First-principles data

Within HSE, CsBiUO6 in Imma is found to have an atomic volume of 18.4 Å³ per atom.
Sn2Nb5Ta in P4/mmm, No. 123 was studied in r²SCAN, where its atomic volume equals 18.8 Å³ per atom.
Within r²SCAN, Nd2LuGa5O12 in I-42d is found to have an atomic volume of 12.0 Å³ per atom.
SnAu2Pa in P63/mmc, No. 194 was studied in r²SCAN, where its atomic volume equals 22.5 Å³ per atom.
Zn7HgCs28P14 in R3, No. 146 was studied in HSE, where its atomic volume equals 44.8 Å³ per atom.
Within HSE, MnZnSe2 in P-4m2, No. 115 is found to have an atomic volume of 24.5 Å³ per atom.
Within r²SCAN, Pb2In8Zn in P4/mmm, No. 123 is found to have an atomic volume of 26.8 Å³ per atom.
Within r²SCAN+rVV10, Sn2Rh3TiZr2Li3Ge in Imm2, No. 44 is found to have an atomic volume of 15.6 Å³ per atom.
Within HSE06+D3, Bi2Sn2Te2S3 in P-3m1 is found to have an atomic volume of 26.9 Å³ per atom.
Within r²SCAN, Zr6C2ON2 in C2/m, No. 12 is found to have an atomic volume of 13.6 Å³ per atom.
As2Te2S in R-3m, No. 166 was studied in HSE06+D3, where its atomic volume equals 23.6 Å³ per atom.
Rh3Ca2Sb in R-3m, No. 166 was studied in r²SCAN, where its atomic volume equals 19.1 Å³ per atom.
Within r²SCAN, ZnGa6SiAs8 in F-43m is found to have an atomic volume of 22.5 Å³ per atom.
Pb2Sb2O7 in Ima2 was studied in GGA-PBEsol, where its atomic volume equals 14.1 Å³ per atom. When it is measured, the volume is 13.93 Å³/atom (diffraction).
Within r²SCAN, GaInTi4ZrC3 in R3m, No. 160 is found to have an atomic volume of 14.2 Å³ per atom.
Within r²SCAN+U, V7InO18 in P-1, No. 2 is found to have an atomic volume of 15.9 Å³ per atom.